Calculated properties

InGa6As6Sb in R3m, at 8 GPa / DFT (LDA) / V/N: 21.4 A^3/atom
tetragonal ordered GaP$_{0.5}$As$_{0.5}$ in P$\bar{4}$m2 / GW (G0W0 from PBE) / calculated minimum direct energy gap: 1.824 eV [experimental value: GaP0.5As0.5 (alloy, F-43m): smallest direct gap = 2.04 eV (polycrystal, 1e+17 carriers per cm³, 300 K, electroreflectance)]
CsCr5Se8 in C2/m, at 1 GPa / DFT (r2SCAN) / V/N: 22.0 A^3/atom
CaNiN in P4/mmm, +0.8% uniaxial strain along [001] / DFT-PBEsol / N(E) within ~0.2 eV of E$_{F}$: 0.512 states/eV per atom / average Fermi velocity: 4.441 10⁵ m/s / energy difference ΔE with respect to the unstrained lattice: 1.467 meV/atom / uniaxial stress (tension positive): 3.948 GPa
orthorhombic potassium metaaluminate (KAlO$_{2}$) in Pbca / DFT (LDA) / effective mass of electrons: 0.44 m_e
tetragonal Ru$_{2}$NiRhAl$_{2}$ in P4mm, at 5 GPa / WC / calculated bandgap: 0.00 eV
orthorhombic La$_{4}$Ge$_{2}$SSe in Imma, ordered, space group Imma, 62% unlike pairs / r2SCAN+SOC (remark: doubtful: it includes the strain energy of another functional's geometry) / ΔE relative to the P2/m configuration: -7.301 meV/atom
rhombohedral KBiSTe in R3m / WC / effective mass of electrons: 0.16 m_e
monoclinic Mg$_{2}$SnCdTe$_{4}$ in C2/m / DFT (LDA) / V/N: 27.1 A^3/atom
wolframite-type indium orthovanadate, +1.6% equibiaxial strain in (001) / hybrid DFT (HSE06) / calculated minimum direct energy gap: 3.018 eV
orthorhombic C$_{6}$H$_{13}$ClN$_{2}$ in Cmc2$_{1}$, at 3 GPa / HSE06+D3(BJ) (remark: without LO-TO splitting) / top zone-centre optical mode: 3231 cm-1
monoclinic Pd$_{8}$AgAu in P2/m / EAM (force field) / incompressibility: 179 GPa
monoclinic ZrSeS$_{4}$ in P2/m / rev-vdW-DF2 / formation energy: -0.75 eV atom⁻¹
Ta3SiC in Cmcm / DFT-PBEsol / cell length a: 3.290 Å / unit cell dimension b: 10.37 Å / cell length c: 8.196 Å / density: 13.84 g/cm^3 / nearest-neighbor distance averaged over all atoms: 2.249 Å
monoclinic C$_{4}$H$_{9}$Sb$_{7}$ in P2$_{1}$/m / HSE06+D3(BJ) (remark: doubtful: the cells may differ in a second way, such as a distortion that only some of them made, so their differences needn't come from the stated change) / V/N: 16.9 A^3/atom
antiperovskite tetracobalt nitride, +1.5% equibiaxial strain in (001) / DFT-PBEsol / N(E) within ~0.2 eV of E$_{F}$: 1.336 states/eV per atom / spin polarisation of the electronic states near the Fermi level: -80.07 % / largest local spin magnetic moment μ$_{spin}$: 1.926 Bohr magnetons / energy difference ΔE with respect to the unstrained lattice: 6.343 meV/atom / mean in-plane stress σ$_{∥}$ (positive = tensile): 7.193 GPa [experimental value: Co4N (Pm-3m): ordered moment = 1.48 μB (film, for Co, 300 K, XMCD)]
tetragonal CuAl$_{3}$P$_{2}$Te$_{2}$ in P$\bar{4}$m2 / DFT-PBEsol (remark: doubtful) / directional harmonic mean hole mass ⟨1/m$_{h}$*⟩⁻¹: 0.350 m_e
rhombohedral scandium sesquioxide (Sc$_{2}$O$_{3}$) in R$\bar{3}$c / SevenNet-0 (machine-learned potential) / V/N: 11.9 A^3/atom [experimental value: Sc2O3 (Ia-3): volume = 11.89 Å³/atom (296 K, diffraction)]
tetragonal RuPt$_{6}$Ni in P4/mmm, using the RuIr$_{6}$Ni cell parameters / SevenNet-0 (machine-learned potential) / incompressibility: 337 GPa
orthorhombic Co$_{2}$Ni$_{3}$Cu$_{2}$Al$_{7}$ in Amm2 / DFT (r2SCAN) / calculated bandgap: 0.00 eV
orthorhombic SrLaVO$_{4}$ in Cmmm / DFT (r2SCAN) / V/N: 13.5 A^3/atom
orthorhombic dicalcium stannate (Ca$_{2}$SnO$_{4}$) in Pbam, +1% equibiaxial strain in (100) / DFT-PBEsol / calculated bandgap: 2.81 eV [experimental value: unstrained Ca2SnO4 (Pbam): band gap = 5.05 eV]
orthorhombic ScNi$_{2}$Pt$_{2}$Au in Imm2, +2.4% equibiaxial strain in (001) / DFT (r2SCAN) / distance from Sc to its farthest first-shell neighbor: 3.152 Å / (001) out-of-plane strain: -2.398 %
TiMnO$_{3}$-II, (0001)-plane biaxial strain: -2.4%, cell clamped out of plane / DFT (r2SCAN) / nearest-neighbor distance averaged over all atoms: 1.897 Å / shortest Mn–X distance (X in the first shell): 2.039 Å / distance from Mn to its farthest first-shell neighbor: 2.206 Å